Simulation summary

With DFT (r2SCAN), we obtain for GaAl2NP2 [P3m1] a me* of 0.22 m_e. With vdW-DF-cx, we obtain for CaPdGe [P6_3/mmc] (remark: doubtful: it includes the strain energy of another functional's geometry) an E_f of -0.7 eV per atom. With hybrid DFT (HSE06), we obtain for HgZnSeS [Cc] (uniaxial [010] strain of +2.4%, laterally clamped) a computed band gap of 1.1 eV. With MS0, we obtain for Ti2ZnN [P63/mmc] (-2.4% uniaxial strain along [1-100]) an electronic DOS in a window of about ±0.2 eV centered on the Fermi energy of 0.530 states/eV per atom. With DFT (r2SCAN), we obtain for SrCaHgP2 [Cmc2_1] a softest optical mode frequency at q = 0 (negative if unstable) of 50.15 cm-1, an average κL at 300 K of 1.568 W/mK and a κl,avg (300 K, no isotope scattering) of 1.574 W/mK. With hybrid DFT (HSE06), we obtain for 6H-silicon carbide [P6_3mc] ((10-10) in-plane biaxial strain of -0.5%) a computed band gap of 2.9 eV. As measured, unstrained SiC (6H, P63mc) has a band gap of 3.0 eV (300 K). With DFT (LDA), we obtain for FePt2Ni [P4/mmm] ((001) in-plane biaxial strain of +0.5%) an electronic DOS in a window of about ±0.2 eV centered on the Fermi energy of 1.074 states/eV per atom, an average Fermi velocity of 2.844 10⁵ m/s, a spin polarization P close to the Fermi level of -54.24 %, a largest atomic spin magnetic moment of 2.947 μB, a strain-induced change in total energy of 0.619 meV atom⁻¹ and an average in-plane normal stress (+ tensile, − compressive) of 1.651 GPa. With hybrid DFT (HSE06), we obtain for NbCoGa2 [P4/mmm] (under uniaxial strain of -3% in the [100] direction) (remark: without LO-TO splitting) a highest-frequency Γ mode without LO–TO splitting of 250 cm-1. With TM, we obtain for TiRhZn [P-3m1] a computed band gap of 0.0 eV. With HSEsol+SOC, we obtain for TaRh2 [Cmmm] (+1.6% biaxial strain in the (001) plane, other dimensions held) a computed band gap of 0.0 eV. Calculations on CsK4F5 [C2/m] with DFT-PBEsol yield an E_f of -2.7 eV per atom. Calculations on In4Al2AsSb5 [P3m1] with DFT (r2SCAN) yield a V/N of 32 A^3/atom. With PET-OMAD-S+D3(BJ) (machine-learned potential), we obtain for iodine trichloride [P-1] (at p = 4 GPa) a V/N of 23 A^3/atom. Experimentally, ICl3 (P-1) at ambient pressure has a volume of 29.24 Å³/atom (123 K, diffraction). With DFT-PBEsol, we obtain for MgZr3N [Pmmm] (at 4 GPa) a softest optical mode frequency at q = 0 (negative if unstable) of 134.2 cm-1. Calculations on Cd2Pb2SeS3 [C2] with PET-MAD-S 1.6 (machine-learned potential) yield a G_VRH of 25.93 GPa, a Young's modulus (Voigt–Reuss–Hill average) of 66.84 GPa, a Voigt-Reuss-Hill Poisson ratio ν_VRH of 0.289, a longitudinal sound speed in the polycrystalline material of 3.522 km s⁻¹, an aggregate shear-wave velocity VS of 1.920 km s⁻¹ and a θD^el of 220.9 K. With PET-OMat-S+D3(BJ) (machine-learned potential), we obtain for Hf2Sn2Se3S5 [Cm] a V/N of 23 A^3/atom. With DFT (r2SCAN), we obtain for Zr4Ta4Ag3Au [I4mm] an electronic DOS in a window of about ±0.4 eV centered on the Fermi energy of 0.812 states/eV per atom, a highest Γ-point phonon frequency of the simulation cell of 195.3 cm-1 and an energy relative to the composition-weighted average of ZrTaAg and ZrTaAu in their P4/nmm forms of -4.224 meV atom⁻¹. Calculations on BeNaAgSiSe4 [I-4] (under uniaxial strain of -1.6% in the [110] direction) with DFT (r2SCAN) yield a static dielectric constant ε0 of 9. Calculations on Au2ZnGeTe4 [I-42m] with vdW-DF2 yield a V/N of 35 A^3/atom. Calculations on TaNbCo6 [Fm-3m] with vdW-DF-cx yield a Voigt-Reuss-Hill Poisson ratio ν_VRH of 0.262, a longitudinal sound speed in the polycrystalline material of 6.429 km s⁻¹, an aggregate shear-wave velocity VS of 3.650 km s⁻¹ and a θD^el of 533.9 K. Calculations on Ba2BN2Br [R-3m] with DFT-PBEsol (remark: without LO-TO splitting) yield a highest-frequency Γ mode without LO–TO splitting of 1715 cm-1. With rSCAN, we obtain for Cd4SSeTe2 [P3m1] a me* of 0.10 m_e. Calculations on AuCrO2 [P6_3/mmc] with MACE-MPA-0 (machine-learned potential) (remark: not the ground state) yield a V/N of 13 A^3/atom. With DFT (r2SCAN), we obtain for Y3ZrSn2 [P-4m2] (constrained to the Sc3ZrSn2 lattice) an electronic DOS in a window of about ±0.2 eV centered on the Fermi energy of 0.713 states/eV per atom. With DFT (LDA), we obtain for Ti2HgCl4 [C2/m] (at p = 2 GPa) a computed direct band gap of 0.186 eV. With hybrid DFT (HSE06), we obtain for GdCo3B2 [P6/mmm] a V/N of 11 A^3/atom. When it is measured, the volume is 11.15 Å³/atom (diffraction). Calculations on Ca3NF3 [Pm-3m] with hybrid DFT (HSE06) yield a computed direct band gap of 3.261 eV. Calculations on SrMgAsI [R-3m] with PET-OMat-S+D3(BJ) (machine-learned potential) yield a softest optical mode frequency at q = 0 (negative if unstable) of 37.79 cm-1. Calculations on CaLa2Ir [R3m] (at p = 4 GPa) with DFT (r2SCAN) yield a softest optical mode frequency at q = 0 (negative if unstable) of 62.89 cm-1. With hybrid DFT (HSE06), we obtain for WNb [Fd-3m] an E_f of -0.1 eV per atom. With DFT (r2SCAN), we obtain for Sc2YN3 [Immm] a directional harmonic mean hole mass ⟨1/mh*⟩⁻¹ of 0.363 m_e, a G_VRH of 146.6 GPa, a Young's modulus (Voigt–Reuss–Hill average) of 351.2 GPa, a Voigt-Reuss-Hill Poisson ratio ν_VRH of 0.198 and a longitudinal sound speed in the polycrystalline material of 8.944 km s⁻¹. Calculations on CdSb2 [I4122] (+1.5% biaxial strain in the (110) plane, other dimensions held) with optB86b-vdW yield an electronic DOS in a window of about ±0.2 eV centered on the Fermi energy of 0.161 states/eV per atom.